Crystal & Space group & Case & expt. & Theory & Remark & Result \\
\hline
monoclinic Be$_2$TeSe & Cm & - & - & DFT-PBE & - & mean atomic volume 20.0 Å³ per atom \\
orthorhombic SrI$_2$ & Pnma & - & a = 12.328, b = 4.92, c = 8.384 Å (diffraction, on the paper's own axes) & DFT-PBE & - & length of lattice vector a 12.57 Å; lattice constant b 5.035 Å; lattice constant c 8.513 Å \\
orthorhombic TiGe$_2$O$_6$ & C222 & - & - & DFT-PBE & - & average ε$_∞$ 2.973 \\
orthorhombic Ag$_2$Cd & Immm & (001) face, 13.5 Å film & - & optB88-vdW & doubtful: it includes the strain energy of another functional's geometry & surface formation energy 1.05 J m-2 \\
orthorhombic InGaAlAs$_3$ & Imm2 & (010) face, 10.3 Å film & - & SCAN & - & electron affinity 4.18 eV \\
CdHgSSe & P3m1 & - & - & DFT-PBE & doubtful & G$_{Hill}$ 14.17 GPa; VRH Young's modulus 38.61 GPa; single-crystal elastic constant C11 66.70 GPa; single-crystal elastic constant C12 40.85 GPa; single-crystal elastic constant C13 32.23 GPa; single-crystal elastic constant C33 78.27 GPa \\
monoclinic Hf$_4$TiCN$_4$ & Cm & neutral interstitial C, 30-atom cell, from the pure elements & - & DFT-PBE & - & formation enthalpy 3.73 eV \\
C49 TiSi$_2$ & Cmcm & (001) face, 12.5 Å film & TiSi2 (Fddd): work function = 3.95 eV & rev-vdW-DF2 & - & WF 4.72 eV \\
WSe$_2$ & - & Ga atom occupying a W lattice site in a sheet, 1 in 12 & - & DFT-PBE & - & WF 4.79 eV \\
3R-MoS$_2$ & R3m & atomically thin sheet, 3 layers & - & HSE06@PBE & - & calculated bandgap energy 1.56 eV \\
trigonal Ga$_2$AlAsSb$_2$ & P3m1 & Te atom occupying a Sb lattice site (next to 3 Al and 1 Ga), 1 in 8 & - & optB88-vdW & doubtful: it includes the strain energy of another functional's geometry & substitution energy E$_{sub}$ -0.01 eV \\
Ni2SeS & P-6m2 & (11-20) surface, 7.1 Å film & - & DFT-PBE & - & density of states within about 0.2 eV of the Fermi energy 1.046 states/eV per atom \\